Computed values

formula	space group	system	observed	theory	remark	result
Hf3Zr2N5 (hafnium zirconium nitride)	C2/m, No. 12	using the Hf3Nb2N5 cell parameters	-	LAK	-	density of states within about 0.2 eV of the Fermi level 0.290 states/eV per atom
BaAl2V2O8 (barium aluminum vanadium oxide)	P-3, No. 147	-	-	revPBE0	-	largest spin moment on one atom 1.039 μB
ScMn3Pd12	P4/mmm	-	-	DFT-PBEsol	-	volume 15 Å³/atom
Ta7Ni	Im-3m	-	-	AM05+SOC	-	density of states within about 0.2 eV of the Fermi level 1.000 states/eV per atom
Ta-Ti compound Ta4Ti5	I4/mmm, No. 139	-	-	DFT (r2SCAN)	-	density 10.12 g/cm³; mean distance to the nearest neighbour 2.802 Å; lattice constant a 9.642 Å; lattice constant c 3.398 Å; mean distance from the Ti site to its 8 nearest neighbours 2.855 Å
Tl2PdSe2 (thallium palladium selenide)	Immm, No. 71	-	-	DFT (r2SCAN)	-	calculated band gap 0.0 eV
SnPbSe2 (tin lead selenide)	-	freestanding sheet	-	DFT (LDA)	doubtful	ionization energy 5.7 eV
Au-Cu-Zn compound AuCuZn2	Pmmn, No. 59	biaxial ε∥ = -1.6%, (001) plane	-	DFT (r2SCAN)	-	lowest optical phonon at the zone centre (negative if imaginary) 61.31 cm⁻¹
Pt-Ni compound Pt5Ni7	C222, No. 21	-	-	DFT-PBEsol	-	density 15.25 g/cm³; mean distance to the nearest neighbour 2.566 Å; lattice constant a 5.168 Å; lattice constant b 7.412 Å; lattice constant c 7.881 Å; shortest distance from Pt to another atom 2.559 Å
Ta4CoNi3Si4	Pmm2	-	-	hybrid DFT (HSE06)	-	calculated band gap 0.0 eV
MnRhCoGe (manganese rhodium cobalt germanide)	F-43m, No. 216	-1% uniaxial deformation along [111]	MnRhCoGe (LiMgPdSn-type (Y-type) cubic Heusler, F-43m): a = 5.89 Å (300 K, powder XRD)	DFT-PBEsol	-	lattice constant a 5.840 Å; density 9.652 g/cm³; mean distance to the nearest neighbour 2.502 Å; shortest distance from Ge to its first shell of neighbours 2.497 Å; longest distance from Ge to its first shell of neighbours 2.539 Å; mean transverse strain 0.286 %
Sr2LaRuO6 (strontium lanthanum ruthenium oxide)	P4/mmm, No. 123	-	-	DFT-PBEsol	doubtful	density of states within about 0.2 eV of the Fermi level 0.321 states/eV per atom; spin polarisation near the Fermi level -3.13 %
ZnHg4SeTe4	R3m, No. 160	+0.5% uniaxial deformation along [0001]	-	DFT-PBEsol	-	energy relative to the unstrained cell 0.147 meV/atom; uniaxial stress, positive in tension 0.299 GPa
Sr2Au3AlPb4	P-4m2	-	-	SevenNet-l3i5 (machine-learned potential)	without LO-TO splitting	top optical phonon 182 cm-1
Au5Si (gold silicide)	C2/m, No. 12	-	-	WC	-	calculated band gap 0.0 eV
AlFe2B2 MAB phase	-	biaxial ε∥ = +2.4%, (001) plane	unstrained AlFe2B2 (Cmmm): ordered moment = 1.19 μB (powder, for Fe, 2 K, saturation magnetization per Fe atom)	DFT (r2SCAN)	-	density of states within about 0.2 eV of the Fermi level 0.204 states/eV per atom; spin polarisation near the Fermi level 17.73 %; largest spin moment on one atom 1.560 μB